Calculated properties

r2SCAN gives CaC₂ [#71] a modulus of rigidity (G) of 19.6 GPa, an elastic modulus (E) of 53.3 GPa, a lateral contraction ratio ν of 0.36, a ρ_calc of 2.17 g/cm^3, an incompressibility K of 61.2 GPa and a universal anisotropy factor AU of 8.9. In experiments on CaC2 (CaC2-I, tetragonal, I4/mmm), the bulk modulus is 62 GPa (powder, in situ high-pressure XRD). In experiments on CaC2 (I4/mmm), the density is 2.22 g/cm³ (specific gravity).
r²SCAN+rVV10 predicts that KZnSb [P-6m2] has a modulus of rigidity (G) of 20.6 GPa, an elastic modulus (E) of 50.4 GPa, a lateral contraction ratio ν of 0.22, a ρ_calc of 4.07 g/cm^3, an incompressibility K of 26.2 GPa and a universal anisotropy factor AU of 2.0.
r2SCAN gives La₂Ir₄Ge₃Sb [#115] a modulus of rigidity (G) of 61.5 GPa, an elastic modulus (E) of 163 GPa, a lateral contraction ratio ν of 0.33, a ρ_calc of 11.8 g/cm^3, an incompressibility K of 157 GPa and a universal anisotropy factor AU of 0.07.
r2SCAN predicts that BaCa₂F₇ [#12] has a modulus of rigidity (G) of 33.4 GPa, an elastic modulus (E) of 85.6 GPa, a lateral contraction ratio ν of 0.28, a ρ_calc of 4.09 g/cm^3, an incompressibility K of 65.3 GPa and a universal anisotropy factor AU of 0.24.
r2SCAN gives Ni₂IrPt₂ [#166] a modulus of rigidity (G) of 93.4 GPa, an elastic modulus (E) of 250 GPa, a lateral contraction ratio ν of 0.34, a ρ_calc of 17.2 g/cm^3, an incompressibility K of 258 GPa and a universal anisotropy factor AU of 0.63.
r2SCAN gives ZrRhIrIn [#119] a modulus of rigidity (G) of 86.8 GPa, an elastic modulus (E) of 227 GPa, a lateral contraction ratio ν of 0.31, a ρ_calc of 12.2 g/cm^3, an incompressibility K of 197 GPa and a universal anisotropy factor AU of 0.37.
r²SCAN+rVV10 gives CuC₁₀N₂H₆I₄Cl₂ [#2] a modulus of rigidity (G) of 5.2 GPa, an elastic modulus (E) of 13.7 GPa, a lateral contraction ratio ν of 0.31, a ρ_calc of 3.04 g/cm^3, an incompressibility K of 9.9 GPa and a universal anisotropy factor AU of 4.8.
r2SCAN gives Y₂ZnAl₂ [#12] a modulus of rigidity (G) of 52.1 GPa, an elastic modulus (E) of 126 GPa, a lateral contraction ratio ν of 0.21, a ρ_calc of 4.43 g/cm^3, an incompressibility K of 72.2 GPa and a universal anisotropy factor AU of 0.15.
r2SCAN gives Sr₃Si₂B₆O₁₆ [#2] a modulus of rigidity (G) of 56.2 GPa, an elastic modulus (E) of 141 GPa, a lateral contraction ratio ν of 0.25, a ρ_calc of 3.72 g/cm^3, an incompressibility K of 92.0 GPa and a universal anisotropy factor AU of 0.83.
r²SCAN+U gives MnHfO3 [R-3] a modulus of rigidity (G) of 58.1 GPa, an elastic modulus (E) of 156 GPa, a lateral contraction ratio ν of 0.34, a ρ_calc of 7.66 g/cm^3, an incompressibility K of 156 GPa and a universal anisotropy factor AU of 0.67.
r2SCAN gives Ca2SnS3 [Immm] a modulus of rigidity (G) of 35.9 GPa, an elastic modulus (E) of 89.8 GPa, a lateral contraction ratio ν of 0.25, a ρ_calc of 3.43 g/cm^3, an incompressibility K of 60.0 GPa and a universal anisotropy factor AU of 0.75.
r2SCAN predicts that Mo₃RhN [#221] has a modulus of rigidity (G) of 147 GPa, an elastic modulus (E) of 378 GPa, a lateral contraction ratio ν of 0.29, a ρ_calc of 10 g/cm^3, an incompressibility K of 298 GPa and a universal anisotropy factor AU of 0.35.
r2SCAN predicts that Fe₃Ni₂Pt₂ [#12] has a modulus of rigidity (G) of 64.7 GPa, an elastic modulus (E) of 176 GPa, a lateral contraction ratio ν of 0.36, a ρ_calc of 12.6 g/cm^3, an incompressibility K of 206 GPa and a universal anisotropy factor AU of 1.9.
r2SCAN predicts that Ba₂ZnNbO₆ [#225] has a modulus of rigidity (G) of 56.0 GPa, an elastic modulus (E) of 146 GPa, a lateral contraction ratio ν of 0.31, a ρ_calc of 6.47 g/cm^3, an incompressibility K of 126 GPa and a universal anisotropy factor AU of 0.95.
r2SCAN gives Pd₃Zn₄ [#71] a modulus of rigidity (G) of 48.2 GPa, an elastic modulus (E) of 131 GPa, a lateral contraction ratio ν of 0.36, a ρ_calc of 9.90 g/cm^3, an incompressibility K of 150 GPa and a universal anisotropy factor AU of 3.3.
r2SCAN predicts that Pd₁₂AgB₄ [#204] has a modulus of rigidity (G) of 27.2 GPa, an elastic modulus (E) of 77.1 GPa, a lateral contraction ratio ν of 0.42, a ρ_calc of 10.1 g/cm^3, an incompressibility K of 161 GPa and a universal anisotropy factor AU of 6.4.
r2SCAN gives MgAu₈Ga₂ [#2] a modulus of rigidity (G) of 24.8 GPa, an elastic modulus (E) of 69.7 GPa, a lateral contraction ratio ν of 0.40, a ρ_calc of 14.9 g/cm^3, an incompressibility K of 117 GPa and a universal anisotropy factor AU of 1.4.
r2SCAN gives YCr₄Al₈ [#139] a modulus of rigidity (G) of 86.2 GPa, an elastic modulus (E) of 200 GPa, a lateral contraction ratio ν of 0.16, a ρ_calc of 4.04 g/cm^3, an incompressibility K of 97.2 GPa and a universal anisotropy factor AU of 0.06.
r2SCAN gives Y₃NiSi₃ [#12] a modulus of rigidity (G) of 67.4 GPa, an elastic modulus (E) of 165 GPa, a lateral contraction ratio ν of 0.22, a ρ_calc of 4.93 g/cm^3, an incompressibility K of 98.5 GPa and a universal anisotropy factor AU of 0.13.
r2SCAN predicts that La₂CoNi₃P₄ [#115] has a modulus of rigidity (G) of 82.1 GPa, an elastic modulus (E) of 205 GPa, a lateral contraction ratio ν of 0.25, a ρ_calc of 6.85 g/cm^3, an incompressibility K of 135 GPa and a universal anisotropy factor AU of 0.25.
r2SCAN gives Ru₂Rh₄Pd [#166] a modulus of rigidity (G) of 151 GPa, an elastic modulus (E) of 383 GPa, a lateral contraction ratio ν of 0.27, a ρ_calc of 12.4 g/cm^3, an incompressibility K of 276 GPa and a universal anisotropy factor AU of 0.48.
r2SCAN predicts that Hf₆Sn₂Ge [#189] has a modulus of rigidity (G) of 71.2 GPa, an elastic modulus (E) of 181 GPa, a lateral contraction ratio ν of 0.27, a ρ_calc of 12.1 g/cm^3, an incompressibility K of 128 GPa and a universal anisotropy factor AU of 0.20.
r2SCAN predicts that ScNbGe [I4/mmm] has a modulus of rigidity (G) of 38.9 GPa, an elastic modulus (E) of 105 GPa, a lateral contraction ratio ν of 0.35, a ρ_calc of 6.18 g/cm^3, an incompressibility K of 119 GPa and a universal anisotropy factor AU of 20.
r2SCAN predicts that Mg₃PdSn [#51] has a modulus of rigidity (G) of 24.3 GPa, an elastic modulus (E) of 64.0 GPa, a lateral contraction ratio ν of 0.32, a ρ_calc of 4.80 g/cm^3, an incompressibility K of 57.0 GPa and a universal anisotropy factor AU of 0.88.
r2SCAN predicts that MnCoIrSi [#216] has a modulus of rigidity (G) of 95.6 GPa, an elastic modulus (E) of 253 GPa, a lateral contraction ratio ν of 0.32, a ρ_calc of 11.2 g/cm^3, an incompressibility K of 241 GPa and a universal anisotropy factor AU of 0.67.
r²SCAN+U gives Cs2NiF6 [Fm-3m] a modulus of rigidity (G) of 7.6 GPa, an elastic modulus (E) of 20.1 GPa, a lateral contraction ratio ν of 0.33, a ρ_calc of 4.14 g/cm^3, an incompressibility K of 19.6 GPa and a universal anisotropy factor AU of 0.00.
r2SCAN predicts that Th₃Tl₅ [#63] has a modulus of rigidity (G) of 29.7 GPa, an elastic modulus (E) of 78.9 GPa, a lateral contraction ratio ν of 0.33, a ρ_calc of 12.5 g/cm^3, an incompressibility K of 76.4 GPa and a universal anisotropy factor AU of 0.05.
r2SCAN gives BaIr3Ge2 [P6/mmm] a modulus of rigidity (G) of 86.2 GPa, an elastic modulus (E) of 220 GPa, a lateral contraction ratio ν of 0.28, a ρ_calc of 12.9 g/cm^3, an incompressibility K of 162 GPa and a universal anisotropy factor AU of 0.08.
r2SCAN predicts that Na₅AgGe₂S₇ [#15] has a modulus of rigidity (G) of 14.5 GPa, an elastic modulus (E) of 37.3 GPa, a lateral contraction ratio ν of 0.29, a ρ_calc of 2.92 g/cm^3, an incompressibility K of 29.4 GPa and a universal anisotropy factor AU of 0.55. As measured, Na5AgGe2S7 (monoclinic) has a density of 2.912 g/cm³ (calculated from X-ray cell).
r2SCAN gives MoMnAs [F-43m] a modulus of rigidity (G) of 93.5 GPa, an elastic modulus (E) of 246 GPa, a lateral contraction ratio ν of 0.31, a ρ_calc of 8.50 g/cm^3, an incompressibility K of 219 GPa and a universal anisotropy factor AU of 0.03.
r2SCAN predicts that La₃RhIn₂Al₃ [#189] has a modulus of rigidity (G) of 34.5 GPa, an elastic modulus (E) of 88.0 GPa, a lateral contraction ratio ν of 0.28, a ρ_calc of 6.18 g/cm^3, an incompressibility K of 65.4 GPa and a universal anisotropy factor AU of 1.2.
r2SCAN gives Mn₂WSi [#225] a modulus of rigidity (G) of 158 GPa, an elastic modulus (E) of 404 GPa, a lateral contraction ratio ν of 0.28, a ρ_calc of 11.2 g/cm^3, an incompressibility K of 300 GPa and a universal anisotropy factor AU of 0.00.